First-principles data

Ba3Sn2S3 (space group I4/mmm, #139); r²SCAN+rVV10; calculated band-gap energy 0.00 eV
Si2OS3 (space group P-4n2, #118); r²SCAN+rVV10; mass density 2.16 g/cm³; E_hull (compound itself excluded from the hull) 42 meV per atom; cohesive energy Ec 4.91 eV/atom
kyawthuite (bismuth antimonate); r²SCAN+rVV10; net spin moment 0.00 Bohr magnetons per atom
tantalum borate (space group I41/a, #88), temperature: 300; Boltzmann equation in r²SCAN; lattice thermal conductivity (κxx + κyy + κzz)/3 at 300 K (r2SCAN, BTE) 20.62 W/m-K; r2SCAN phonon thermal conductivity κph in the direction of poorest heat conduction at 300 K 12.6 W/m-K; κL anisotropy (max/min) at 300 K from the r²SCAN phonon BTE 1.96; ⟨Γ/ω⟩ (phonon BTE, r2SCAN, 300 K) 0.80 %; relative coherence contribution to the lattice thermal conductivity at 300 K (BTE, r2SCAN) 1.81 %
lutetium monotelluride (space group P-6m2, #187); r²SCAN+rVV10; volume per atom 27.2 Å^3/atom; vs experiment: LuTe (Fm-3m): volume = 26.48 Å³/atom (diffraction)
Au2TeI6 (space group C2/c); HSE06 hybrid DFT; calculated band-gap energy 1.66 eV
CsLaSiO4 (space group P21/c, #14); r2SCAN meta-GGA; net spin moment 0.00 Bohr magnetons per atom
MnAg3 (space group Cmmm); r2SCAN meta-GGA; net spin moment 0.00 Bohr magnetons per atom
BaLa2ZnO5 (space group I4/mcm, #140); DD-RSH-CAM with spin-orbit coupling; calculated band-gap energy 5.72 eV; vs experiment: optical gap = 4.7 eV (roughly, from a Tauc plot for an indirect gap, at an unstated temperature, by diffuse reflectance, on a powder)
Te3S (space group P3121), temperature: 600, bands: hse06, carriers: electrons, doping: 19; strained cells' stresses (r²SCAN+rVV10); AMSET input longitudinal modulus 40 GPa
OsPtAl2 (space group P4/mmm, #123); r2SCAN meta-GGA; volume per atom 13.7 Å^3/atom
NaAl(CN2)2 (space group Pnnm), (001) surface; r2SCAN meta-GGA; surface energy per unit area 0.35 J/m2
Ca2Sc2N3 (space group R-3m); r2SCAN meta-GGA; shear modulus G 31 GPa; Young's modulus (Y) 82 GPa
Rb3KBa2Cu2 (space group P3m1); r2SCAN meta-GGA; shear modulus G 2 GPa; Young's modulus (Y) 6 GPa
Y3Zn2Al2Ge4As (space group P2/m, #10); r2SCAN meta-GGA; compression modulus 81 GPa
Pt5P5HS5Cl2 (space group Cc, #9); r2SCAN meta-GGA; shear modulus G 23 GPa; Young's modulus (Y) 58 GPa
PbSn3O8 (space group P2, #3); r²SCAN+rVV10; mass density 7.84 g/cm³; E_hull (compound itself excluded from the hull) 19 meV per atom; cohesive energy Ec 4.73 eV/atom
Ag2Sn2Te3 (space group R-3m, #166); r²SCAN, of the electrons alone, at long wavelengths; birefringence 0.605; RI 5.295
Mg3VSe4 (space group Pm-3m), temperature: 300; r²SCAN+rVV10 (remark: without scattering by spins); LTC in the direction of easiest heat flow at 300 K from the phonon Boltzmann equation at the r2SCAN level 15.40 W/m-K; Tr(κL)/3 of the isotopically pure material at 300 K (BTE, r2SCAN functional) 15.89 W/m-K; r2SCAN phonon thermal conductivity in the a direction at 300 K from Boltzmann transport theory 15.40 W/m-K; lattice thermal conductivity along the b axis at 300 K (BTE, r2SCAN) 15.40 W/m-K; κph ∥ c (300 K, BTE, r2SCAN) 15.40 W/m-K
Cu2Ga2Se3S (space group C2, #5); DD-r²SCANH with spin-orbit coupling; calculated band-gap energy 1.46 eV; vs experiment: CuGaS0.5Se1.5 (alloy, I-42d): optical gap = 1.67 eV (absorption)
calcium orthostannate (space group Pmc21, #26); HSE06 hybrid DFT; calculated band-gap energy 4.49 eV; vs experiment: Ca2SnO4 (Pbam): band gap = 5.05 eV
HgGeSb2 (space group I-42d); a learned potential, on a structure that the potential relaxed and DFT didn't; mean atomic volume of the structure optimised with a machine-learned potential and not with DFT 30.25 Å^3/atom; E_f (MLIP energy and geometry, not DFT-relaxed) 0.076 eV/atom; ML-potential decomposition energy (negative if stable, structure relaxed by the potential and not by DFT) 76 meV per atom
HgAl2SiAs4 (space group I-42m, #121); r²SCAN+rVV10; volume per atom 23.1 Å^3/atom
metaboric acid (space group C2, #5); TASK; calculated difference between the minimum direct gap and the fundamental gap with the TASK functional 0.65 eV